Simulation summary

Task: estimate the PET-MAD-S 1.6 (machine-learned potential) result for TaNbB4 (Pmmm) (1 + 1 superlattice).
Answer: bulk modulus 219 GPa

Task: estimate the DFT (PBEsol) result for Pd4CuIn (P3m1) (remark: doubtful).
Answer: maximum local spin moment 0.140 μ_B

Task: estimate the DFT (PBEsol) result for ordered IrBiTe<sub>0.25</sub>Se<sub>0.75</sub> (R3).
Answer: ΔE<sub>f</sub> -0.24 eV/atom

Q: What does DFT-LDA give for ZrSn<sub>2</sub>O<sub>6</sub> (P-31m)?
A: The ΔE<sub>f</sub> is -2.59 eV/atom.

Q: What does BLYP give for β-mercury sulfide (F-43m) (+0.5% uniaxial strain along [001])?
A: The mean atomic volume is 29.1 Å^3/atom.
In experiments on unstrained HgS (F-43m), the volume is 25.05 Å³/atom (diffraction).

Task: estimate the DFT (PBEsol) result for ordered SnS<sub>0.2</sub>Se<sub>0.8</sub> (C2/m) (remark: without LO-TO splitting).
Answer: maximum zone-center phonon frequency (no LO-TO splitting) 175 cm⁻¹

Task: estimate the rVV10+SOC result for ordered TiS<sub>0.5</sub>Se<sub>0.5</sub>Te (P3m1).
Answer: D(E) averaged from about 0.2 eV below to about 0.2 eV above E<sub>F</sub> 0.497 states/eV per atom

Task: estimate the DFT (PBEsol) result for CoPdNi<sub>2</sub>N (P4/mmm).
Answer: bulk modulus 239 GPa

Q: What does TM give for In3As2S (P-3m1)?
A: The mean atomic volume is 22.0 Å^3/atom.

Q: What does SevenNet-l3i5 (machine-learned potential) give for RhPt2Al4 (R-3m)?
A: The bulk modulus is 163 GPa.

Task: estimate the SevenNet-l3i5 (machine-learned potential) result for L10 manganese aluminum (-2.4% biaxial strain in the (110) plane).
Answer: mean atomic volume 12.9 Å^3/atom

Q: What does DFT (PBEsol) give for Co<sub>2</sub>NiSi<sub>3</sub>P<sub>6</sub> (C2) (+1.2% biaxial strain in the (010) plane)?
A: The lowest optical phonon frequency at Γ (imaginary shown as negative) is 53.31 cm⁻¹.

Q: What does hybrid DFT (HSE06) give for Sc<sub>2</sub>Rh<sub>4</sub>Cu<sub>2</sub>B (I4/mmm)?
A: The lowest optical phonon frequency at Γ (imaginary shown as negative) is 112.5 cm⁻¹.

Q: What does hybrid DFT (HSE06) give for BeCuF<sub>4</sub> (P2<sub>1</sub>/c)?
A: The magnetization M is 0.17 μB/atom.

Task: estimate the hybrid DFT (HSE06) result for CdIn2TeSSe2 (P1).
Answer: calculated band gap E<sub>g</sub> 1.76 eV

Q: What does PET-MAD-S 1.6+D3(BJ) (machine-learned potential) give for CsBrF2 (Pnnm) (at 6 GPa)?
A: The mean atomic volume is 20.3 Å^3/atom.

Q: What does PET-MAD-S 1.6 (machine-learned potential) give for AlB3As4 (R3m) (at 5 GPa) (remark: without LO-TO splitting)?
A: The maximum zone-center phonon frequency (no LO-TO splitting) is 698 cm⁻¹.

Task: estimate the WC result for ordered LiBa<sub>0.5</sub>Sr<sub>0.5</sub>Sb (P-3m1) (on the lattice of Li2BaCaSb2).
Answer: calculated smallest direct gap 0.718 eV

Q: What does DFT (PBEsol) give for ordered WGe<sub>0.5</sub>Si<sub>1.5</sub> (P4/mmm)?
A: The lowest optical phonon frequency at Γ (imaginary shown as negative) is 131.6 cm⁻¹, the phonon-limited in-plane resistivity ρ<sub>ab</sub> at 300 K is 16.45 μΩ-cm, the ρ<sub>c</sub> (phonon-limited, 300 K) is 10.25 μΩ-cm, the λ<sub>e</sub>-ph is 0.105 and the electronic mean free path at T = 300 K is 34.20 nm.

Q: What does DFT (r2SCAN) give for Ca<sub>2</sub>SnSe<sub>2</sub>S (Imm2) (+1.5% biaxial strain in the (001) plane)?
A: The distance from tin to the furthest atom in its first coordination sphere is 3.036 Å and the lattice strain perpendicular to the (001) planes is -0.958 %.

Task: estimate the DFT (PBEsol) result for cadmium pyroniobate (Fd-3m) (remark: without LO-TO splitting).
Answer: maximum zone-center phonon frequency (no LO-TO splitting) 877 cm⁻¹

Q: What does hybrid DFT (HSE06) give for LaHfTaO<sub>6</sub> (P4<sub>2</sub>nm)?
A: The calculated band gap E<sub>g</sub> is 4.92 eV.

Task: estimate the DFT (PBEsol) result for Pd<sub>5</sub>InSe (P4/mmm).
Answer: bulk resistivity at room temperature 22.4 μΩ-cm

Task: estimate the PET-MAD-S 1.6 (machine-learned potential) result for ordered Hf<sub>0.5</sub>Ti<sub>0.5</sub>Au (P4mm) (-0.75% biaxial strain in the (001) plane).
Answer: mean atomic volume 18.0 Å^3/atom

Q: What does DFT (r2SCAN) give for ordered In<sub>0.25</sub>Al<sub>0.75</sub>P<sub>0.5</sub>Sb<sub>0.5</sub> (Cmm2)?
A: The calculated smallest direct gap is 0.870 eV.

Q: What does r2SCAN+D3(BJ) give for ordered InSe<sub>0.25</sub>S<sub>0.75</sub> (Cm) (+1% biaxial strain in the (100) plane, other dimensions held)?
A: The energy difference ΔE with respect to the unstrained lattice is 1.709 meV atom⁻¹ and the avg. in-plane stress (+ = tension) is 0.982 GPa.

Task: estimate the DFT (PBEsol) result for Ti4Cu (I4/m) (remark: without LO-TO splitting).
Answer: maximum zone-center phonon frequency (no LO-TO splitting) 252 cm⁻¹

Q: What does WC give for AuSn (Fddd)?
A: The D(E) averaged from about 0.2 eV below to about 0.2 eV above E<sub>F</sub> is 0.465 states/eV per atom and the energy per atom referenced to the P63/mmc structure is 25.29 meV atom⁻¹.

Q: What does DFT (r2SCAN) give for InAl<sub>2</sub>NSb<sub>2</sub> (Cm) (remark: without LO-TO splitting)?
A: The maximum zone-center phonon frequency (no LO-TO splitting) is 810 cm⁻¹.

Q: What does DFT (r2SCAN) give for lutetium fluoride (Pm-3m) (started as Pm-3m)?
A: The lattice parameter a is 4.265 Å, the density ρ is 4.964 g/cc, the nearest-neighbor distance averaged over all atoms is 2.133 Å and the minimum Lu–neighbor distance d<sub>min</sub> is 2.133 Å.
When LuF3 (Pnma) is measured, the density is 8.44 g/cm³.

Q: What does CAM-B3LYP give for YLF (P4/mmm)?
A: The calculated band gap E<sub>g</sub> is 12.53 eV.
Measurements on LiYF4 (scheelite, I41/a) find a band gap of 10.3 eV (single crystal).

Task: estimate the SG4 result for ordered Ga<sub>0.5</sub>Al<sub>0.5</sub>As<sub>0.75</sub>Sb<sub>0.25</sub> (C2) (remark: without LO-TO splitting).
Answer: maximum zone-center phonon frequency (no LO-TO splitting) 351 cm⁻¹